Calculated properties

Task: estimate the PBE result for K3I3F10 (Cmmm).
Answer: calculated band gap 2.62 eV

Experimentally, Ni3Se4 (C2/m) has a band gap of 0 eV (metallic, no gap).
Task: estimate the r²SCAN+rVV10 result for Ni3Se4 (Fd-3m).
Answer: calculated band gap 0.00 eV

Q: What does HSE06 give for TaI5 (tantalum pentaiodide) (#2)?
A: The calculated band gap is 1.74 eV.

Q: What does PBE give for WMnB (tungsten manganese boride) (#62)?
A: The calculated band gap is 0.00 eV.

Task: estimate the r2SCAN result for BaMnN2 (barium manganese nitride) (#64).
Answer: calculated band gap 0.00 eV

Q: What does r²SCAN+rVV10 give for BOF (boron oxyfluoride) (#7) (spin-paired calculation)?
A: The calculated band gap is 7.20 eV.

Q: What does r²SCAN+rVV10 give for (CNCl)2(C2Cl4) (#2)?
A: The calculated band gap is 4.03 eV.

Task: estimate the HSE06 result for Pb2(IO3)F3 (#39).
Answer: calculated band gap 4.27 eV

Q: What does r²SCANh give for Sc3AlO6 (scandium aluminum oxide) (#206)?
A: The calculated band gap is 4.58 eV.

Q: What does HSE06 give for LiLuOF2 (#14)?
A: The calculated band gap is 6.53 eV.

Q: What does r2SCAN give for BeSiO3 (#67)?
A: The calculated band gap is 5.87 eV.

Task: estimate the HSE06 result for OsAsTe (#4).
Answer: calculated band gap 1.69 eV

Q: What does DD-r²SCANH with spin-orbit coupling give for RbAsO2 (rubidium metaarsenite) (#72)?
A: The calculated band gap is 5.89 eV.

Q: What does DD-RSH-CAM give for NaN3 (C2/m)?
A: The calculated band gap is 7.93 eV.

Task: estimate the HSE06 result for Rb2CuVS4 (rubidium copper vanadium sulfide) (#70).
Answer: calculated band gap 2.32 eV

Q: What does HSE06 give for BaAu2Se2 (barium gold selenide) (#92)?
A: The calculated band gap is 2.05 eV.

Task: estimate the r2SCAN result for K4TiRuO6 (potassium titanium ruthenium oxide) (#38).
Answer: calculated band gap 1.12 eV

Measurements on NaNO2 (Imm2) find an optical gap of 3.14 eV (293.15 K, optical absorption edge).
Task: estimate the HSE06 result for NaNO2 (sodium nitrite) (#44).
Answer: calculated band gap 4.52 eV

In the lab, TlInSnS4 (hexagonal) shows a band gap of 1.8 eV.
Q: What does HSE06 give for TlInSnS4 (Pmma)?
A: The calculated band gap is 1.97 eV.

Q: What does r²SCAN+rVV10 give for Li2PrSb2 (lithium praseodymium antimonide) (#164) (remark: 4f levels left out)?
A: The calculated band gap is 0.00 eV.

In experiments on SbSI (Pnma), the band gap is 1.88 eV.
Task: estimate the HSE06 result for SbSI (antimony sulfoiodide) (#62).
Answer: calculated band gap 1.98 eV

Task: estimate the r2SCAN result for MgNi8 (Cmmm).
Answer: calculated band gap 0.00 eV

Task: estimate the HSE06+D3 result for SnF2 (stannous fluoride) (#15).
Answer: calculated band gap 4.07 eV

Task: estimate the HSE06 result for Bi2WO6 (bismuth tungstate) (#41).
Answer: calculated band gap 3.31 eV